When BrI₂ (C2, No. 5) (+3% uniaxial strain along [010]) is calculated with MACE-MPA-0+D3(BJ) (machine-learned potential), the volume is 41 Å³ per atom. We ran DFT (LDA) on ScY2AlN4 (I-4) and found that its volume is 14 Å³ per atom. We ran DFT-PBEsol on Al₃As₂Ga₂P₃ (R3m, No. 160) (+1% biaxial strain in the (0001) plane) and found that its volume is 22 Å³ per atom. When C₆Si₅Sn (P4̄m2, No. 115) is calculated with DFT-PBEsol, the volume is 11 Å³ per atom. When CaPb₂S₃SrTe (Pm, No. 6) is calculated with DFT (LDA), the volume is 27 Å³ per atom. We ran PET-OMAD-S (machine-learned potential) on Ag₂CaLa (Fm3̄m, No. 225) and found that its volume is 26 Å³ per atom. We ran r2SCAN+rVV10 on CaY2SnO6 (R3) (+1.5% biaxial strain in the (10-10) plane) and found that its volume is 14 Å³ per atom. Experiment gives unstrained AuIn2 (Fm-3m) a volume of 22.91 Å³/atom (diffraction). When AuIn₂ (Fm3̄m, No. 225) (-1.6% uniaxial strain along [111]) is calculated with AM05, the volume is 24 Å³ per atom. Measurements on CuTi (P4/mmm) find a volume of 14.08 Å³/atom (diffraction). We ran MACE-MPA-0 (machine-learned potential) on delta-CuTi and found that its volume is 14 Å³ per atom. We ran DFT-HSE06 on BeHg₃STe₃ (R3m, No. 160) and found that its volume is 29 Å³ per atom. We ran PET-MAD-S 1.6 (machine-learned potential) on Cd₂HgSSe₃Zn (Pmm2, No. 25) (-2.4% biaxial strain in the (001) plane) and found that its volume is 26 Å³ per atom. We ran DFT-PBEsol on ordered Si₀.₅Sn₀.₅ (P4̄m2, No. 115) and found that its volume is 27 Å³ per atom. We ran vdW-DF-C09 on CoNiGeSi3 (R3m) (+0.8% uniaxial strain along [0001]) and found that its volume is 14 Å³ per atom. When unstrained Mn3Si (Fm-3m) is measured, the volume is 11.71 Å³/atom (diffraction). We ran DFT-PBEsol on D03 Mn₃Si (-2.4% uniaxial strain along [001]) (remark: doubtful) and found that its volume is 11 Å³ per atom. We ran DFT (LDA) on Sc2Se3 (R-3) and found that its volume is 23 Å³ per atom. When RuW₂ (Cmmm, No. 65) is calculated with DFT-PBEsol, the volume is 15 Å³ per atom. We ran DFT-PBEsol on SeTe₂Ti₃ (R32, No. 155) and found that its volume is 19 Å³ per atom. When HfMoGe (Pnma) (+1.5% uniaxial strain along [010]) is calculated with SevenNet-l3i5 (machine-learned potential), the volume is 17 Å³ per atom. We ran DFT-PBEsol on AlGa₄In₂P₇ (Imm2, No. 44) (+1% uniaxial strain along [100]) and found that its volume is 22 Å³ per atom. We ran DFT (LDA) on In₂O₅Zn₂ (R3m, No. 160) and found that its volume is 13 Å³ per atom. We ran optB88-vdW on AuPd₄ (I4/mmm, No. 139) and found that its volume is 16 Å³ per atom. Experimentally, Ca3WO6 (P21/c) has a volume of 12.91 Å³/atom (diffraction). When Ca3WO6 (C2/m) is calculated with MACE-MPA-0 (machine-learned potential), the volume is 14 Å³ per atom. When MoNb₂O₈ (Cm, No. 8) is calculated with DFT-PBEsol, the volume is 14 Å³ per atom. We ran PET-OMat-S (machine-learned potential) on BiF₆HgLi (P3, No. 143) (-0.5% uniaxial strain along [0001]) and found that its volume is 13 Å³ per atom. We ran DFT-PBEsol on BaGe₄Mg₂SrZn₄ (C2/m, No. 12) and found that its volume is 21 Å³ per atom. We ran SevenNet-0 (machine-learned potential) on KRbSiF2Cl4 (Cm) and found that its volume is 26 Å³ per atom. We ran DFT-r2SCAN on Al₂InP₃ (I4̄m2, No. 119) (+1% uniaxial strain along [001]) and found that its volume is 22 Å³ per atom. When Hf2CrRh (P4/mmm) is calculated with PET-OMat-S (machine-learned potential), the volume is 17 Å³ per atom. Measurements on unstrained YNi2Si2 (I4/mmm) find a volume of 14.97 Å³/atom (diffraction). We ran PET-OMAD-S (machine-learned potential) on YNi2Si2 (I4/mmm) (-1% biaxial strain in the (110) plane) and found that its volume is 14 Å³ per atom. We ran HISS on ZnGaAlO4 (I-4) and found that its volume is 12 Å³ per atom. When Ga5PAs4 (I-4m2) (+0.8% biaxial strain in the (001) plane) is calculated with PET-MAD-S 1.6 (machine-learned potential), the volume is 22 Å³ per atom. When AlMo₂W (P4₂/mmc, No. 131) is calculated with DFT-PBEsol, the volume is 15 Å³ per atom.